DFT results

Crystal & Space group & Case & experiment & Method & Remark & Result \\
\hline
tetragonal Cs$_2$BaPbCl$_6$ & P4/mmm & under 6 GPa & - & PBE+D3 & - & average electron effective mass 0.31 mₑ \\
orthorhombic YbSi & Cmcm & biaxial ε$_∥$ = +2%, (100) plane & - & PET-OMat-S (machine-learned potential) & - & strain energy E$_s$ 8.979 meV per atom; half-trace of the in-plane stress tensor (compression negative) 3.374 GPa \\
monoclinic KYAg$_8$ & C2/m & -4.5% equibiaxial strain in (001), other strain components zero & - & MACE-MPA-0 (machine-learned potential) & - & strain energy E$_s$ 34.96 meV per atom; half-trace of the in-plane stress tensor (compression negative) -6.126 GPa \\
trigonal GaAl$_2$As$_3$ & P3m1 & biaxial ε$_∥$ = +1.5%, (0001) plane & - & DFT-PBEsol & - & strain energy E$_s$ 4.944 meV per atom; half-trace of the in-plane stress tensor (compression negative) 2.267 GPa \\
HfRu2NiSi4 & Pm & - & - & LAK & doubtful: it includes the strain energy of another functional's geometry & ΔE$_f$ -0.4 eV/atom \\
ZnHgSSe & R3m & - & - & Stillinger-Weber (force field) & - & bulk modulus B$_0$ 71 GPa \\
trigonal Ti$_2$Pt$_2$SSe$_7$ & P3m1 & - & - & PBE+D3(BJ) & - & DOS within ~0.4 eV of E$_F$ 0.328 states/eV per atom \\
infinite-layer CaCoO$_2$ & P4/mmm & ε_[100] = +0.8%, uniaxial & - & BLYP+U & - & total density of states (TDOS) at E$_F$ 0.294 states/eV per atom; Fermi velocity averaged over the Fermi surface 4.046 10⁵ m/s; spin polarization near the Fermi level -64.39 %; highest spin magnetic moment among all atomic sites 2.392 μ_B \\
rock-salt LiBr & - & - & volume 20.81 Å³/atom (diffraction) & SCAN & - & atomic volume 20 A^3/atom \\
orthorhombic Pb$_7$SnS$_4$Se$_4$ & Cmmm & biaxial ε$_∥$ = -1%, (100) plane & - & DFT-PBEsol & - & maximum first-shell Pb–neighbour separation r$_{max}$ 3.015 Å; relative change in the (100) interplanar spacing 0.738 % \\
Nb$_6$Fe$_7$ mu phase & - & biaxial ε$_∥$ = -1%, (0001) plane & - & DFT-PBE & - & magnetic moment per atom 0.6 μB per atom \\
monoclinic Mn$_2$Rh$_2$SbBi$_3$ & Pm & - & - & MACE-MPA-0 (machine-learned potential) & - & atomic volume 22 A^3/atom \\
cubic Tl$_2$TeCl$_6$ & Fm-3m & ε_[001] = -2%, uniaxial & - & GLLB-SC & - & harmonic mean of the directional hole effective masses 1.950 mₑ \\
CuCdSi & Fmmm & - & - & AM05 & doubtful: it includes the strain energy of another functional's geometry & ΔE$_f$ 0.2 eV/atom \\
polar orthorhombic ZrO$_2$ & - & ε_[100] = -1.2%, uniaxial & - & MACE-MPA-0 (machine-learned potential) & - & strain energy E$_s$ 1.468 meV per atom; σ (uniaxial, tension positive) -3.367 GPa \\
triclinic SbAsP$_2$ & P1 & +2.25% shear deformation between [010] and [100] & - & MACE-MPA-0+D3(BJ) (machine-learned potential) & - & lowest zone-centre optic mode frequency (negative when imaginary) 78.02 cm^-1 \\